Calculated properties

We ran r²SCAN+D3(BJ) on V₄SeS₃Te₄ (Cm) and found that its electronic DOS in a window of about ±0.4 eV centered on the Fermi energy is 0.461 states/eV per atom, its spin polarization near EF is 51.50 % and its maximum local spin moment is 1.558 μB.
When YSb2O4Cl (P4/mmm) is calculated with N12, the lowest zone-center optical phonon frequency (negative if imaginary) is 66.30 cm-1.
We ran r²SCAN on Ga2Al4P3As3 (Pm) and found that its shortest Al nearest-neighbour distance is 2.366 Å and its first-shell Al bond distance (max.) is 2.455 Å.
When Cs₂InH₅ (P4/mmm) is calculated with HSE06, the conduction-band effective mass is 0.42 m0.
We ran HSE06 on CuZnGa₂ (Cmcm) and found that its atomic volume is 15.8 Å³/atom.
We ran OFR2 on Mn3Ge (Pm-3m) (spins up-up-down) and found that its atomic volume is 12.3 Å³/atom.
We ran HSE06 on Nb₃Mo₂WC₂N₄ (Cm) and found that its electronic DOS in a window of about ±0.4 eV centered on the Fermi energy is 0.231 states/eV per atom.
We ran SevenNet-l3i5 (machine-learned potential) on tetragonal WO₃ (P4/ncc) (+1.2% uniaxial strain along [100]) and found that its strain energy Es is 0.848 meV atom⁻¹ and its axial stress under uniaxial loading (tensile positive) is 1.723 GPa.
We ran PBEsol on Zr₂Mn₃In (R3̄m) (at 5 GPa) and found that its atomic volume is 15.1 Å³/atom.
We ran RS-DDH on BeMnO₂ (I4̄2d) (on the lattice of BeCdO2) and found that its maximum local spin moment is 4.546 μB.
When VRu₅ZrN₇ (R3m) (on the lattice of VTi5ZrN7) is calculated with r²SCAN, the net spin moment is 0.23 μ_B/atom.
When beta-NaN₃ is calculated with PBEsol, the lowest zone-center optical phonon frequency (negative if imaginary) is 126.8 cm-1, the average high-frequency dielectric constant is 2.346, the n∞ (orientational average) is 1.532 and the birefringence n∥ − n⊥ relative to the optic axis is 0.430. Experiment gives NaN3 (R-3m) an electronic permittivity of 2.2, a refractive index of 1.38 (in the basal plane) and a size of the birefringence of 0.36 (at 589 nm).
We ran HSE06+D3 on AgNCO (Cmcm) (at 2 GPa) (remark: doubtful: it relaxed to a cell whose proportions differ from the given one's by over 8%) and found that its calculated direct band gap is 3.546 eV.
We ran WC on YTaO₄ (P4̄m2) and found that its hole effective mass (harmonic mean over directions) is 1.362 m0.
We ran LDA on CoPt2Cu2Al (Fmm2) (at 12 GPa) and found that its electronic DOS in a window of about ±0.2 eV centered on the Fermi energy is 0.793 states/eV per atom, its spin polarization near EF is -21.78 % and its maximum local spin moment is 0.724 μB.
When Ga7PAs2Sb4 (R3m) is calculated with PET-OMAD-S (machine-learned potential), the atomic volume is 25.6 Å³/atom.
We ran GAM on Pt₂NiSn (P4/mmm) and found that its formation energy from the elements is -0.48 eV/atom.
We ran HSE06+D3 on C4H15B11Br6Si (P-1) (remark: doubtful) and found that its hole effective mass (harmonic mean over directions) is 2.492 m0.
We ran BEEF-vdW on Ru₉Co (P6̄m2) and found that its atomic volume is 13.7 Å³/atom.
When Ti₅Pt₄NiGe₅ (R3m) (at 6 GPa) is calculated with r²SCAN, the hole effective mass (harmonic mean over directions) is 0.756 m0.
We ran r²SCAN+D3(BJ) on Ga₄Al₄Te₃SeS₄ (P3m1) (-4.5% uniaxial strain along [11-20]) and found that its atomic volume is 24.7 Å³/atom.
We ran HSE06 on Pb₃CdSe₂Te₂ (R3̄m) (-0.75% biaxial strain in the (11-20) plane) and found that its calculated direct band gap is 1.199 eV.
When Ti₆RuTeSe (P6̄2c) is calculated with PBEsol, the longitudinal wave velocity of the polycrystalline aggregate is 5.790 km/s, the shear sound speed (polycrystalline) is 3.047 km/s and the θD from the mean sound velocity is 398.3 K.
We ran WC on LiSr₂AgO₄ (P4/mmm) and found that its calculated direct band gap is 0.785 eV.
When Cs6RbKAu4P4 (Cm) is calculated with mBEEF, the calculated energy band gap is 1.07 eV.
When NaAlSiTe₄ (I4̄) is calculated with SevenNet-l3i5 (machine-learned potential), the GH is 4.40 GPa, the Young's modulus (Voigt–Reuss–Hill average) is 12.15 GPa, the C11 is 29.20 GPa, the C12 is 10.57 GPa, the C13 is 14.60 GPa and the C33 is 18.03 GPa.
When Ba₂AlSnAs (P2₁/m) is calculated with PBEsol+D3(BJ) (remark: doubtful: it includes the strain energy of another functional's geometry), the formation energy from the elements is -0.78 eV/atom.
When CoWAs₂ (P6₃/mmc) is calculated with r²SCAN, the bulk modulus B0 is 193 GPa.
We ran MS-B86bl on inverse Heusler Fe₂CoGe (-2% biaxial strain in the (110) plane) and found that its net spin moment is 1.26 μ_B/atom. As measured, unstrained Fe2CoGe (F-43m) has a saturation moment per atom of 1.35 μB (polycrystal, 5 K, SQUID magnetometry at 5 T).
When MoTiCSi (R3m) is calculated with PET-MAD-S 1.6 (machine-learned potential), the formation energy from the elements is -0.52 eV/atom.
When YCu2Sb (P63/mmc) is calculated with PET-OMat-S (machine-learned potential), the GH is 31.77 GPa, the Young's modulus (Voigt–Reuss–Hill average) is 84.52 GPa, the C11 is 132.5 GPa, the C12 is 92.92 GPa, the C13 is 46.05 GPa and the C33 is 122.6 GPa.
We ran r²SCAN on Ba₂Si₃O₈ (P2₁) (+0.75% biaxial strain in the (001) plane) and found that its strain energy Es is 0.572 meV atom⁻¹ and its avg. in-plane stress (+ = tension) is 0.778 GPa.